Mg3S2Se (space group Imm2, no. 44)
functional: PET-OMAD-S+D3(BJ) (machine-learned potential)
energy relative to the Cc order: 0.171 meV/atom

Ti6CrMn5 (space group Cmmm)
functional: GGA-PBEsol
density of states within about 0.4 eV of the Fermi level: 1.292 states/eV per atom
spin polarisation near the Fermi level: -2.98 %
shear modulus (Hill average): 62.90 GPa
Young's modulus (Hill average): 168.0 GPa
largest spin moment on one atom: 1.450 μB
Poisson's ratio (Hill average): 0.336

CuCoNi4Ru2 (space group C222, no. 21)
functional: MACE-MPA-0 (machine-learned potential)
bulk modulus: 217 GPa

PtSn2NbS8 (space group P2/m, no. 10)
functional: r²SCAN+rVV10
mean distance from the Nb site to its 6 nearest neighbours: 2.492 Å

Ca2MgS3 (space group P-3m1)
functional: GGA-PBEsol
volume: 20.6 Å³ per atom

PdTiSi2 (space group P4/mmm, no. 123)
functional: r²SCAN
density of states within about 0.2 eV of the Fermi level: 0.446 states/eV per atom
mean Fermi velocity: 4.621 10⁵ m/s

C16H12S2 (space group P21)
functional: SevenNet-l3i5+D3(BJ) (machine-learned potential)
volume: 10.4 Å³ per atom
lab value: volume = 10.77 Å³/atom (300 K, diffraction)

SmKSe2 (space group R-3m, no. 166)
functional: MS-PBEl
net magnetic moment: 1.25 μB per atom

CuAgCa2S2F2 (space group P-4m2, no. 115), keeping the Sr2AgCuS2F2 lattice
functional: B1WC
calculated band gap: 2.01 eV

ordered Mg0.25Hg0.75S (space group R3m, no. 160), under biaxial strain of +1.6% in the (0001) plane
functional: BLYP+D3(BJ)
calculated band gap: 0.17 eV

HfCrIr6 (space group P4/mmm), on the lattice of HfCrPt6
functional: WC
net magnetic moment: 0.07 μB per atom

γ-MoC (space group P-6m2, no. 187), under +5.4% shear between [0001] and [11-20]
functional: PBEsol+DMFT
largest lasting moment of a d shell in the paramagnet: 0.036 μB
largest instantaneous moment of a d shell: 1.703 μB
mass enhancement of the quasiparticles: 1.061

Al4HgSb4Te (space group R3m, no. 160)
functional: HSE
remark: doubtful: it includes the strain energy of another functional's geometry
formation energy: -0.28 eV per atom

MoO3 (space group P-421m)
functional: HSE
calculated smallest direct gap: 2.206 eV
median energy of the optical transitions: 5.792 eV
lab value: MoO3 (orthorhombic alpha-MoO3, Pnma): smallest direct gap = 3.2 eV (nanostructure, diffuse reflectance spectroscopy)

ScGaWO6 (space group P-31c)
functional: PET-OMat-S+D3(BJ) (machine-learned potential)
bulk modulus: 170 GPa

Zr6TaSc (space group P-6m2, no. 187)
functional: PET-OMat-S (machine-learned potential)
lowest optical phonon at the zone centre (negative if imaginary): 60.10 cm⁻¹

tetragonal IrTi, +1.6% strain applied along the [110] axis
functional: GGA-PBEsol
density of states within about 0.2 eV of the Fermi level: 0.978 states/eV per atom
mean Fermi velocity: 4.267 10⁵ m/s
energy relative to the unstrained cell: 2.124 meV/atom
uniaxial stress, positive in tension: 3.147 GPa

Rh3AgNi (space group Cm, no. 8)
functional: GGA-PBEsol
density of states within about 0.2 eV of the Fermi level: 1.446 states/eV per atom
spin polarisation near the Fermi level: -13.80 %
largest spin moment on one atom: 0.490 μB

FeSbO4 (space group I4_1md, no. 109)
functional: optB88-vdW
remark: doubtful: the gap is so narrow that the bands may be crossed or inverted
calculated smallest direct gap: 0.372 eV

PuBr3 (space group P6_3/m, no. 176)
functional: GGA-PBEsol
density: 7.149 g/cm³
mean distance to the nearest neighbour: 2.975 Å
lattice constant a: 7.794 Å
lattice constant c: 4.271 Å
mean distance from the Br site to its 3 nearest neighbours: 3.010 Å
lab value: PuBr3 (Cmcm): density = 6.75 g/cm³ (298 K, X-ray)

LaRh2O6 (space group P-31m), +2.4% biaxial strain in the (10-10) plane
functional: HSE
largest spin moment on one atom: 0.783 μB

Sc2KCl6 (space group P-31m, no. 162)
functional: PET-OMat-S (machine-learned potential)
lowest optical phonon at the zone centre (negative if imaginary): -73.39 cm⁻¹

Co5Ru (space group Cmmm, no. 65)
functional: HSE
remark: doubtful: it relaxed to a cell whose proportions differ from the given one's by over 8%
net magnetic moment: 1.98 μB per atom

LuOI (space group P4/nmm, no. 129)
functional: HSE06+D3(BJ)
calculated band gap: 4.20 eV